Calculated properties

Mn2NiGaSn (No. 187) was studied in r2SCAN, where its mean atomic volume equals 16.3 Å^3/atom.
In experiments on Ti2Cu3 (I4/mmm), the volume is 13.77 Å³/atom (diffraction). Within r2SCAN, Ti2Cu3 (No. 139) is found to have a mean atomic volume of 13.6 Å^3/atom.
Within PBE0, MgSiF6 (magnesium hexafluorosilicate) (No. 225) is found to have a mean atomic volume of 12.3 Å^3/atom.
EuGa2H8 (No. 82) was studied in r2SCAN, where its mean atomic volume equals 12.7 Å^3/atom.
In the lab, RbOs2O6 (Fd-3m) shows a volume of 14.34 Å³/atom (2 K, diffraction). RbOs2O6 (No. 227) was studied in PBE, where its mean atomic volume equals 14.8 Å^3/atom.
Within r2SCAN, LiIrGe (Fdd2) is found to have a mean atomic volume of 12.9 Å^3/atom.
Within r2SCAN, NaRu3IrO8 (No. 8) is found to have a mean atomic volume of 11.1 Å^3/atom.
Within PBE, Bi3O3ClF2 (No. 39) is found to have a mean atomic volume of 17.4 Å^3/atom.
Within r2SCAN, Na3Au2O4F (No. 12) is found to have a mean atomic volume of 13.2 Å^3/atom.
Within r2SCAN, LiOsO3 (lithium osmate) (No. 148) is found to have a mean atomic volume of 10.8 Å^3/atom.
Experimentally, BaFe4O7 (P63/m) has a volume of 13.27 Å³/atom (diffraction). BaFe4O7 (P-31c) was studied in r2SCAN+U, where its mean atomic volume equals 13.3 Å^3/atom.
Cs3NiO3 (No. 11) was studied in r2SCAN, where its mean atomic volume equals 26.5 Å^3/atom.
Within r2SCAN, VSiB (Cmcm) is found to have a mean atomic volume of 9.9 Å^3/atom.
Mn2TiRuO6 (R-3) was studied in r2SCAN+U, where its mean atomic volume equals 10.9 Å^3/atom.
FeAlO(PO4) (C2/m) was studied in r2SCAN, where its mean atomic volume equals 11.6 Å^3/atom.
As4Se3 (tetraarsenic triselenide) (No. 62) was studied in r2SCAN+D4, where its mean atomic volume equals 29.9 Å^3/atom.